Pd2SrGe (space group No. 166) | r²SCAN | E_form -0.69 eV/atom
AlInZnS4 (space group No. 74) | r²SCAN+rVV10 | theoretical density 4.07 g cm⁻³ | energy above the lowest-energy combination of other phases 26 meV atom⁻¹ | cohesive energy per atom 3.91 eV/atom
W2S7 (space group No. 156) | HSE06+D3 | E_form -0.55 eV/atom
Zn2CsAs2 (space group No. 139), spin-orbit: if heavy | phonons alone in r²SCAN, at 300 K | phonon-limited electrical resistivity at 300 K (r2SCAN, including any spin-orbit correction) 31.82 μΩ cm | electron MFP at 300 K (r²SCAN, incl. SOC correction if any) 8.3 nm
ThCu2O4 (space group No. 88) | r²SCAN+U | magnetic moment per atom 0.00 μB per atom
Ta2BiLaCa4O12 (space group No. 4) | HSE06 | calculated energy gap 4.67 eV
CdHgCs2Br6 (space group No. 225), (110) facet | r²SCAN | surface energy γ 0.14 J/m2
silver monoiodide (space group No. 186) | HSE06 with spin-orbit coupling | calculated energy gap 2.17 eV; vs expt.: AgI (phase not stated): band gap = 2.82 eV
TiSi39C40 (space group No. 6) | DD-r²SCANH | calculated energy gap 3.30 eV
Rb4Pt3S5 (space group R3c) | r²SCAN | rigidity modulus 7 GPa | elastic modulus (E) 20 GPa
AlFeMg3GeO8 (space group No. 160) | r²SCAN+U | E_form -2.64 eV/atom
HfPbS3 (space group No. 62) | G0W0@r²SCAN (with r²SCAN's spin-orbit coupling added) | calculated smallest direct gap from G0W0 with spin-orbit coupling 2.06 eV | calculated difference between the direct and fundamental band gaps (G0W0+SOC) 0.23 eV
VBe2N3 (space group No. 9) | r²SCAN | theoretical density 3.57 g cm⁻³ | energy above the lowest-energy combination of other phases 35 meV atom⁻¹ | cohesive energy per atom 5.52 eV/atom
ε-tantalum(III) nitride (space group No. 189), (21-30) facet | r²SCAN | surface energy γ 3.07 J/m2
BiNbO4 (space group Pnna), no spin | HSE06 | calculated lowest direct bandgap 4.53 eV | theoretical density 7.24 g cm⁻³; vs expt.: BiNbO4 (P-1): band gap = 3.36 eV (powder, diffuse reflectance); BiNbO4 (phase not stated): density = 7.297 g/cm³ (from XRD lattice parameters)
Ga2InFe (space group No. 14) | r²SCAN+rVV10 | E_form -0.01 eV/atom
pentacopper silicide (space group No. 189) | r²SCAN | width of the photon-energy interval showing hyperbolic behaviour 0.00 eV | CIE 1976 a,b chroma 16 | L* value 84 | a* (redness/greenness) -1 | yellowness (b*) 16 | minimum plasma energy over polarizations 6.76 eV
ordered W0.5Mo0.5S2 (space group No. 187) | r²SCAN+rVV10 | volume per atom 19.7 Å^3/atom
W3Mg2O8 (space group No. 186) | HSE06 | calculated lowest direct bandgap 3.13 eV | calculated E_g^SOC 3.00 eV | theoretical density 8.45 g cm⁻³ | energy above the lowest-energy combination of other phases 10 meV atom⁻¹
Ta3CuCa2N6 (space group No. 166) | r²SCAN+rVV10 | minimum plasma energy over polarizations 2.67 eV | ω_p,mid/ω_p,max (principal values) 1 | solar absorptance of a flat surface 57 % | light transmittance τ_v of a layer of thickness 10 nm under daylight illumination 52 % | Q_LSP (−ε′/ε″) at 633 nm 0.00 | reflectance R at λ = 633 nm 24 %
BaTeF (space group P4/nmm) | r²SCAN | volume per atom 29.9 Å^3/atom
Hg3CuO4 (space group No. 15) | r²SCAN+U | maximum on-site magnetic moment 0.65 Bohr magnetons | saturation magnetization 0.00 T | energy of the lowest non-ferromagnetic order relative to the ferromagnetic state -14 meV per magnetic atom
Al2GeSiAs2 (space group No. 156) | r²SCAN | volume per atom 22.4 Å^3/atom
Ti4Cu3Na5O12 (space group No. 12) | r²SCAN+U, of the electrons alone, at long wavelengths | birefringence Δn 0.260 | index of refraction 2.182
Sr6PbFe4O10Br4Cl2 (space group P-4m2) | r²SCAN+U | maximum on-site magnetic moment 3.77 Bohr magnetons | saturation magnetization 0.00 T | energy of the lowest non-ferromagnetic order relative to the ferromagnetic state -295 meV per magnetic atom
KCuO2 (space group Immm) | r²SCAN+U | theoretical density 3.24 g cm⁻³ | energy above the lowest-energy combination of other phases -36 meV atom⁻¹
Ti2OH (space group No. 166) | a learned potential, quasi-harmonic to first order, on a structure that the potential relaxed and DFT didn't | MLIP-predicted c-axis CTE at 300 K 4.1 ppm/K
Cu3Ni5Mn2Gd2 (space group No. 63), (001) facet | r²SCAN | surface energy γ 1.74 J/m2
BiRh3NiY4Te3 (space group No. 160), temperature: 600, bands: hse06, carriers: holes, doping: 19 | strained cells' stresses (r²SCAN+rVV10) | longitudinal modulus used as AMSET input 172 GPa
V2PdBaRb2O8 (space group No. 2) | r²SCAN+rVV10 | magnetic moment per atom 0.00 μB per atom
AlBe6Sr4Si (space group No. 187) | r²SCAN+rVV10 | maximum on-site magnetic moment 0.10 Bohr magnetons | saturation magnetization 0.00 T | unsigned degree of spin polarisation at E_F 0.00 % | energy of the lowest non-ferromagnetic order relative to the ferromagnetic state -9 meV per magnetic atom
PbSr2 (space group No. 225), (331) facet | r²SCAN | surface energy γ 0.52 J/m2